Simulation summary

* Y2CuAgSe4 [No. 6], -1.2% isotropic strain within the (001) plane: r²SCAN volume 24.3 Å³ per atom
* HfAu2 [No. 139]: PBEsol volume 17.9 Å³ per atom
* MgAlNO [Pmc21]: HSE06 volume 11.1 Å³ per atom
* Sr2Mn2OSe2F2 [No. 139], ferromagnetic configuration: PBEsol volume 17.0 Å³ per atom
* V9Cu [No. 65]: PBEsol volume 12.8 Å³ per atom
* Lu [P63/mmc], +0.75% uniaxial strain along [11-20]: PBEsol volume 27.6 Å³ per atom [lab value: unstrained Lu (P63/mmc): volume 29.50 Å³/atom (diffraction)]
* Nb2Si2CGe3 [Cmm2]: PBEsol volume 17.2 Å³ per atom
* VFe [No. 74]: PBEsol volume 11.4 Å³ per atom [lab value: VFe (Pm-3m): volume 12.32 Å³/atom (diffraction)]